r2SCAN meta-GGA run on hexagonal ScAl₂N₃ (space group #187) finished: cell volume per atom = 11.1 Å^3/atom
PET-OMAD-S (machine-learned potential) run on SrMg5As4 (space group P-3m1) finished: cell volume per atom = 22.7 Å^3/atom
r2SCAN meta-GGA run on BaPbF6 (space group R-3) finished: cell volume per atom = 15.1 Å^3/atom; vs expt.: BaPbF6 (R-3m): volume 15.08 Å³/atom (diffraction)
HISS run on tetragonal ScAuAg (space group #123) finished: cell volume per atom = 18.5 Å^3/atom
PET-MAD-S 1.6 (machine-learned potential) run on monoclinic YScAl₂N₄ (space group #10), biaxial ε_∥ = +1.2%, (001) plane finished: cell volume per atom = 10.8 Å^3/atom
MS-B86bl run on NaICl2 (space group C2/c), -1% biaxial strain in the (001) plane finished: cell volume per atom = 35.4 Å^3/atom
GFN1-xTB (tight binding) run on rhombohedral In₅N₄P (space group #160), P = 10 GPa finished: cell volume per atom = 17.1 Å^3/atom
HSE06 hybrid DFT run on trigonal Ga₃N₂As (space group #156), biaxial ε_∥ = +1%, (10-10) plane finished: cell volume per atom = 14.9 Å^3/atom
r2SCAN meta-GGA run on tetragonal TaZnGaMg (space group #119) finished: cell volume per atom = 16.3 Å^3/atom
SCAN run on TaAg2In (space group P4mm) finished: cell volume per atom = 17.9 Å^3/atom
rVV10 run on monoclinic ordered SiS₀.₅Te₀.₅Se (space group #8) finished: cell volume per atom = 29.5 Å^3/atom
GGA-PBEsol run on orthorhombic W₃Rh₅ (space group #38) finished: cell volume per atom = 14.2 Å^3/atom